{"formula": "KGeBi", "sg": "R3m, #160", "xc": "SG4", "bulk modulus [GPa]": 25}
{"formula": "Ga7P2As4Sb", "sg": "R3m, #160", "xc": "r²SCAN", "calculated band gap [eV]": 0.20}
{"formula": "YSi2", "sg": "P6/mmm", "case": "-0.8% uniaxial strain along [0001]", "observed": "unstrained YSi2 (P6/mmm): a = 3.83, c = 4.14 Å (diffraction); unstrained YSi2 (hexagonal, P6/mmm): density 4.265 g/cm³ (X-ray)", "xc": "r²SCAN", "lattice constant a [Å]": 4.088, "lattice constant c [Å]": 3.949, "density [g/cm³]": 4.215, "mean distance to the nearest neighbour [Å]": 2.599, "shortest distance from Si to its first shell of neighbours [Å]": 2.360, "longest distance from Si to its first shell of neighbours [Å]": 2.360}
{"formula": "CsTlO2", "sg": "R-3m, #166", "xc": "r²SCAN", "mean electronic relative permittivity": 5.116, "long-wavelength refractive index (mean over directions)": 2.262}
{"formula": "Ru3Ga", "sg": "Fm-3m, #225", "xc": "RPA@PBEsol", "remark": "doubtful: it includes the strain energy of another functional's geometry", "formation energy [eV/atom]": 0.07}
{"formula": "KCu2VO4", "sg": "I-42m, #121", "xc": "GGA-PBEsol", "remark": "doubtful", "static dielectric constant": 15.4}
{"formula": "Fe6InPb5", "sg": "Imm2, #44", "xc": "r²SCAN", "mean distance from Pb to its 6 nearest neighbours [Å]": 2.793}
{"formula": "ZrWTiN2", "sg": "Cc, #9", "xc": "GGA-PBEsol", "volume [Å³/atom]": 11.9}
{"formula": "MgLu2SiO6", "sg": "R-3", "xc": "r²SCAN", "volume [Å³/atom]": 10.1}
{"formula": "RbAu2PS4", "sg": "I222, #23", "xc": "r²SCAN", "hole mass (harmonic mean over directions) [m_e]": 0.697}
{"formula": "beta-NiMn", "case": "uniaxial ε_[111] = +4.5%, ε⊥ = 0", "xc": "WC", "density of states within about 0.2 eV of the Fermi level [states/eV per atom]": 0.776, "mean Fermi velocity [10⁵ m/s]": 3.305, "spin polarisation near the Fermi level [%]": -57.18, "largest spin moment on one atom [μB]": 3.538}
{"formula": "AgRu7", "sg": "P4/mmm, #123", "case": "at the lattice parameters of AgCu7", "xc": "GFN1-xTB (tight binding)", "remark": "without LO-TO splitting", "highest zone-center phonon [cm-1]": 224}
{"formula": "rhombohedral BiAlO3", "sg": "R3c, #161", "xc": "HSE", "calculated smallest direct gap [eV]": 4.106}
{"formula": "In4Ni4BiSb3", "sg": "P-43m, #215", "xc": "GGA-PBEsol", "volume [Å³/atom]": 20.1}
{"formula": "V3TaN", "sg": "Pm-3m", "xc": "r²SCAN", "density of states within about 0.2 eV of the Fermi level [states/eV per atom]": 1.039, "Drude plasma energy (mean over directions) [eV]": 4.795, "resistivity times mean free path, ρλ (mean over directions) [10⁻¹⁶ Ω m²]": 8.079}
{"formula": "Ba2CdS3", "sg": "Immm, #71", "xc": "HSEsol", "calculated band gap [eV]": 2.63}
{"formula": "In2Sc3P4N", "sg": "Cm", "xc": "r²SCAN+D3(BJ)", "density of states within about 0.4 eV of the Fermi level [states/eV per atom]": 0.164}
{"formula": "Rh2ZnB2", "sg": "I4/mmm, #139", "xc": "r²SCAN", "formation energy [eV/atom]": -0.36}
{"formula": "Y2Ag3AuIn2", "sg": "P-4m2", "xc": "GGA-PBEsol", "formation energy [eV/atom]": -0.51}
{"formula": "Ge2Zn3O5", "sg": "Cm, #8", "xc": "evGW@r²SCAN", "calculated band gap [eV]": 4.06}
{"formula": "In2Al2PAs3", "sg": "P3m1, #156", "xc": "GGA-PBEsol", "volume [Å³/atom]": 24.7}
{"formula": "MoN2", "sg": "P63/mmc", "case": "+0.8% uniaxial strain along [1-100]", "xc": "LDA", "energy relative to the unstrained cell [meV/atom]": 0.899, "uniaxial stress, positive in tension [GPa]": 3.854}
{"formula": "Lu2C3N6", "sg": "R-3c, #167", "case": "+0.8% [1-100] uniaxial strain", "xc": "r²SCAN", "calculated smallest direct gap [eV]": 4.589}
{"formula": "LaMnFePb2", "sg": "I-4m2, #119", "xc": "r²SCAN", "remark": "not the ground state", "density [g/cm³]": 8.945, "mean distance to the nearest neighbour [Å]": 2.891, "lattice constant a [Å]": 4.459, "lattice constant c [Å]": 12.40, "mean distance from the Pb site to its 4 nearest neighbours [Å]": 2.740}